Cu2Ga2Se3S (space group C2), at 4 GPa by SevenNet-l3i5 (machine-learned potential) → V/N 20.5 Å³/atom
HfZr2SiC4 (space group P3m1), +1.5% biaxial strain in the (11-20) plane by r²SCAN → V/N 15.1 Å³/atom
CaCl$_{5}$Pd (space group C2/c) by HSE → V/N 26.3 Å³/atom
AlO$_{6}$Pb$_{2}$Ta (space group Fm$\bar{3}$m) by HSE → V/N 12.0 Å³/atom
GeSn$_{2}$ (space group P3m1), +1.5% uniaxial strain along [0001] by r²SCAN → V/N 31.4 Å³/atom
Hf$_{3}$N$_{4}$ (space group R$\bar{3}$m) by mBEEF → V/N 11.8 Å³/atom; vs experimental value: Hf3N4 (I-43d): volume 10.75 Å³/atom (diffraction)
KO$_{3}$ (space group P2$_{1}$) by HSE12 → V/N 15.8 Å³/atom; vs experimental value: KO3 (I4/mcm): volume 16.64 Å³/atom (253 K, diffraction)
tetragonal CdPt<sub>5</sub>As (space group #123) by HSE → V/N 16.2 Å³/atom
PbS$_{2}$Sr (space group P4/mmm) by PET-OMAD-S (machine-learned potential) → V/N 26.2 Å³/atom
GaIr$_{2}$Mg (space group Fm$\bar{3}$m) by HSE → V/N 14.0 Å³/atom
ordered Cd$_{0.5}$Hg$_{0.5}$Te (space group R3m) by PET-OMAD-S (machine-learned potential) → V/N 34.4 Å³/atom
CuGaSn (space group F$\bar{4}$3m) by GGA-PBEsol → V/N 18.7 Å³/atom
Pb5Se4Te (space group R3m) by PET-OMat-S (machine-learned potential) → V/N 34.9 Å³/atom
In$_{6}$Ir (space group P4/mmm), -3% biaxial strain in the (001) plane by r²SCAN+D3(BJ) → V/N 23.0 Å³/atom
GeTi$_{3}$ (space group Pm$\bar{3}$m) by r²SCAN+rVV10 → V/N 15.8 Å³/atom
BCd (space group R$\bar{3}$m) by BEEF-vdW (remark: doubtful: it relaxed to a cell whose proportions differ from the given one's by over 8%) → V/N 14.6 Å³/atom
AsF4 (space group P1), at 1.5 GPa by rVV10 → V/N 13.1 Å³/atom
ordered Cd$_{0.4}$Hg$_{0.4}$Zn$_{0.2}$S (space group I$\bar{4}$m2), -1% biaxial strain in the (001) plane by HSE → V/N 24.3 Å³/atom
Al$_{3}$AsP$_{2}$ (space group Imm2), at 2 GPa by GFN1-xTB (tight binding) → V/N 20.9 Å³/atom
LuCuGe (space group P63/mmc) by PET-OMAD-S (machine-learned potential) → V/N 17.5 Å³/atom
MoSi$_{2}$Ti$_{3}$ (space group Fmm2) by HSE → V/N 14.9 Å³/atom
N (space group P6$_{3}$/mmc) by PET-OMAD-S+D3(BJ) (machine-learned potential) (remark: doubtful: it relaxed to a cell whose proportions differ from the given one's by over 8%) → V/N 24.6 Å³/atom
AlBN$_{2}$ (space group Pm) by DFT-LDA → V/N 9.2 Å³/atom
Co$_{3}$Mo$_{4}$RuW$_{2}$ (space group Amm2) by r²SCAN → V/N 14.1 Å³/atom
GaLi$_{2}$Pt (space group F$\bar{4}$3m) by GGA-PBEsol → V/N 13.4 Å³/atom; vs experimental value: volume 13.97 Å³/atom (diffraction)
Au$_{4}$Mg$_{3}$Zr (space group Im$\bar{3}$m) by PET-OMat-S (machine-learned potential) → V/N 18.8 Å³/atom
B$_{2}$BaGeO$_{6}$ (space group R$\bar{3}$), +0.75% uniaxial strain along [0001] by r²SCAN+D3(BJ) → V/N 11.7 Å³/atom
AlPdTe$_{4}$ (space group C2/m), -1.6% biaxial strain in the (001) plane by HSE → V/N 25.5 Å³/atom
RbSrMgIn (space group F-43m) by PET-OMat-S (machine-learned potential) → V/N 38.5 Å³/atom
ordered Ga$_{0.25}$Al$_{0.75}$As$_{0.25}$Sb$_{0.75}$ (space group P3m1) by optB88-vdW → V/N 29.1 Å³/atom
NbRh (space group P2/m) by optPBE-vdW → V/N 16.0 Å³/atom; vs experimental value: NbRh (P4/mmm): volume 15.38 Å³/atom (diffraction)
LaO$_{8}$Ta$_{2}$Y (space group C2) by MACE-MPA-0 (machine-learned potential) → V/N 13.3 Å³/atom